Within PBE, CaO₆PbTi₂ in P4mm (+1.5% axial strain in the [110] direction) is found to have an average transverse strain of -0.841 %.
Measurements on KIO3 (P1) find a formation enthalpy of -124.49 kcal/mol, or -1.0797 eV/atom. Within PBE+D3, rhombohedral potassium iodate (R3m starting geometry) is found to have an enthalpy of formation of -0.86 eV atom⁻¹.
Within PBEsol, WMoN2 in P-3m1 (-0.5% uniaxial strain along [0001]) is found to have a mean density of states in a window of roughly ±0.2 eV centred on EF of 0.431 states/eV per atom, an average band velocity magnitude at EF of 7.434 10⁵ m/s, an elastic strain energy of 0.597 meV atom⁻¹ and a uniaxial normal stress (compression negative) of -3.378 GPa.
Within PBEsol, Cl₃Li₂ in R-3c is found to have a mean atomic volume of 18.8 Å^3/atom.
Within PBE, NbO₅Ta in Pm (uniaxial ε_[100] = -2.25%, ε⊥ = 0) (remark: doubtful) is found to have a harmonic average of the effective mass of holes over crystal directions of 2.186 m_e.
Bi2IrAlO6 in P4/mmm was studied in PBEsol, where its enthalpy of formation equals -1.31 eV atom⁻¹.
Within PET-MAD-S 1.6 (machine-learned potential), In2GaAl2N5 in Cm is found to have a mean atomic volume of 12.5 Å^3/atom.
HfZr2TiO8 in Pm (-0.75% biaxial strain in the (100) plane) was studied in PBEsol (remark: doubtful), where its harmonic average of the effective mass of holes over crystal directions equals 1.461 m_e.
Within PBE+D3(BJ), ordered SnSe₁.₅Te₀.₅ in P3m1 is found to have a mean density of states in a window of roughly ±0.2 eV centred on EF of 0.512 states/eV per atom.
TiN (titanium(III) nitride) (-1.5% axial strain in the [001] direction) was studied in PBE, where its mean density of states in a window of roughly ±0.2 eV centred on EF equals 0.421 states/eV per atom, its average band velocity magnitude at EF equals 7.048 10⁵ m/s, its elastic strain energy equals 3.687 meV atom⁻¹ and its uniaxial normal stress (compression negative) equals -8.702 GPa.
bridgmanite (magnesium metasilicate) in Pnma (uniaxial ε_[100] = +1.5%, ε⊥ = 0) was studied in mBJ, where its electron effective mass equals 0.50 m_e.
A nanosheet of CrPS₄ (chromium phosphorus tetrasulfide) was studied in r2SCAN+rVV10 (remark: doubtful: it includes the strain energy of another functional's geometry), where its enthalpy of formation equals -0.63 eV atom⁻¹.
As measured, Ni (Fm-3m) has a C12 of 150 GPa (10 MHz pulse-echo), a C44 of 118.5 GPa (single crystal, magnetically saturated) and an ordered moment of 0.6 μB (for Ni, reduced to saturation at 0 K). Within PBE, Ni (nickel) is found to have an elastic stiffness c12 of 157.7 GPa, an elastic stiffness c44 of 132.2 GPa and a maximum site-projected spin moment of 0.706 μ_B.
Within PET-OMAD-S (machine-learned potential), ordered YAlGe₀.₅Si₀.₅ in Amm2 is found to have a mean atomic volume of 19.5 Å^3/atom.
Within CHGNet 0.3.0 (machine-learned potential), Ba₂S₆VZr in P-3m1 (+1.5% biaxial strain in (11-20), no Poisson relaxation) is found to have an elastic strain energy of 2.084 meV atom⁻¹ and an average in-plane stress (σxx + σyy)/2 (tensile > 0) of 0.829 GPa.
A nanosheet of Bi₂Te₃ (dibismuth tritelluride) was studied in vdW-DF, where its lowest zone-centre optic mode frequency (negative when imaginary) equals 33.84 cm⁻¹.
Within PBEsol, Ba₂MoO₆Zr in Fm-3m (-1.2% axial strain in the [111] direction) (remark: doubtful) is found to have a maximum site-projected spin moment of 0.400 μ_B.
In the lab, GaSb (F-43m) shows a highest zone-centre phonon of 225.6 cm⁻¹ (zinc blende, Raman scattering). Within PBE, zinc-blende GaSb in F-43m (remark: without LO-TO splitting) is found to have a top zone-centre optical mode of 213 cm⁻¹.
ErHf₂Zr in Pmm2 was studied in SevenNet-0 (machine-learned potential), where its bulk modulus B0 equals 85 GPa.
As measured, unstrained Na2WO4 (Fd-3m) has a volume of 13.59 Å³/atom (298 K, diffraction). Na₂WO₄ (sodium wolframate) in Fd-3m (-1.5% axial strain in the [111] direction) was studied in r²SCAN, where its mean atomic volume equals 13.3 Å^3/atom.
InAl3O6 in R3 was studied in GW (G0W0 from PBEsol), where its calculated electronic band gap equals 5.84 eV.
Within r²SCAN, O₅TiW in Pmn2₁ (ε_biax = -1.2% in the (001) plane) is found to have a calculated electronic band gap of 0.96 eV.
Within PBEsol, CoRh in P3m1 (ε_biax = +2.4% in the (0001) plane) is found to have a magnetic moment of 0.86 Bohr magnetons per atom.
Within mBJ, Al₂O₆SrZr in I-42m (at a pressure of 2.5 GPa) is found to have an electron effective mass of 1.37 m_e.